crystal; space group; case; lab value; functional; remark; result
Cr1 F6 Rb1 Tl2; #225; -; -; r2SCAN; -; largest on-site spin moment 2.870 μ_B
L11 PtCu; R-3m; -1% biaxial strain in the (0001) plane; -; r2SCAN; -; out-of-plane strain ε_⊥ for the (0001) orientation 0.870 %
Co3 Fe1; #25; (001) in-plane biaxial strain of +1%; -; rev-vdW-DF2; -; cell volume per atom 10.9 Å³ per atom
Mo1 Si4 Ti2 W1; #25; (001) in-plane biaxial strain of -1.5%; -; PBEsol; -; "longest W–X distance (X = first-shell neighbor) 3.004 Å; out-of-plane strain ε_⊥ for the (001) orientation 2.031 %"
Ag1 Cl6 Cs1 In1 K1; #131; -; -; PBEsol; -; electron effective mass 0.26 m₀
TaSi; Cmmm; -; -; PBEsol; -; "DOS within ~0.2 eV of E_F 0.398 states/eV per atom; average v_F 8.446 10⁵ m/s"
Pb1 Sn1; #225; -; -; r²SCAN+rVV10; doubtful; average v_F 14.98 10⁵ m/s
sodium thioarsenate; #217; -; -; PBEsol; -; ε_s 11.1
Ge1 O8 Si2 Zr1; #156; -; -; PET-OMat-S (machine-learned potential); -; cell volume per atom 21.3 Å³ per atom
L10 FePt; P4/mmm; -0.5% biaxial strain in the (001) plane; FePt (P4/mmm): ordered moment = 2.8 μB (for Fe, by neutron diffraction, on a bulk sample); PW91; -; "DOS within ~0.2 eV of E_F 0.609 states/eV per atom; average v_F 5.313 10⁵ m/s; spin polarization near E_F -27.04 %; largest on-site spin moment 2.828 μ_B"
Mg3GaN; Pm-3m; -; -; SevenNet-0 (machine-learned potential); -; K_0 56 GPa
Co1 Ti1; #221; -; -; r2SCAN; not the ground state; cell volume per atom 13.3 Å³ per atom
zirconium mononitride; #194; (0001) in-plane biaxial strain of +1.5%; unstrained ZrN (Fm-3m): volume = 11.99 Å³/atom (diffraction); PET-MAD-S 1.6 (machine-learned potential); -; cell volume per atom 12.3 Å³ per atom
Ba2TiNbO6; P4/mmm; at 10 GPa; -; PBEsol; without LO-TO splitting; highest optical phonon frequency at Γ 668 cm-1
W3Mo5N8; P-3m1; -3% biaxial strain in the (0001) plane; -; revTPSS; -; DOS within ~0.4 eV of E_F 0.368 states/eV per atom
C2 Si1 Ti1; #156; -; -; PBE; doubtful; electron effective mass 0.88 m₀
Br6 Cs2 Li1 Sb1; #38; [001], [100] shear strain component = +2.25%; -; PBE; -; "E(ε) − E(0) 0.256 meV atom⁻¹; stress in shear 0.106 GPa"
Mo1 S4 Ti1; #187; (0001) in-plane biaxial strain of -1.5%; -; r²SCAN+rVV10; doubtful; DOS within ~0.2 eV of E_F 0.129 states/eV per atom
HfSiO4; Cmmm; on the lattice of GeSiO4; unstrained HfSiO4 (I41/amd): static permittivity = 9.71 (powder, LCR meter at 1 MHz); PBEsol; -; ε_s 16.1
Co1 P1 Se3; #148; under an applied pressure of 4 GPa; -; r2SCAN; -; DOS within ~0.2 eV of E_F 0.374 states/eV per atom
Ca1 O4 Zn3; #38; -; -; LDA; -; electron effective mass 0.24 m₀
Mg2 S1 Te1; #156; (0001) in-plane biaxial strain of -1%; -; GLLB-SC; -; theoretical E_g (direct) 3.346 eV
Ag1 Al3; #139; -; -; PBE; -; cell volume per atom 17.0 Å³ per atom
Ti3W2Al11; P4mm; -2.4% uniaxial strain along [110], other dimensions held; -; EAM (force field); -; "E(ε) − E(0) 4.799 meV atom⁻¹; axial stress under uniaxial loading (tensile positive) -4.125 GPa"